{"compound": "ordered Hg0.5Mg0.5S", "space_group": "P3m1", "method": "PBE", "elastic constant C13 [GPa]": 36.60, "elastic constant C33 [GPa]": 85.51, "elastic constant C44 [GPa]": 14.54, "Poisson's ratio (Hill average)": 0.356, "longitudinal speed of sound in a polycrystal [km/s]": 3.961, "transverse speed of sound in a polycrystal [km/s]": 1.874}
{"compound": "low cristobalite (SiO2)", "system": "+1% uniaxial strain parallel to [110]", "method": "non-SCC DFTB (tight binding)", "volume [Å³/atom]": 14, "measured": "unstrained SiO2 (P41212): volume = 14.11 Å³/atom (10 K, diffraction)"}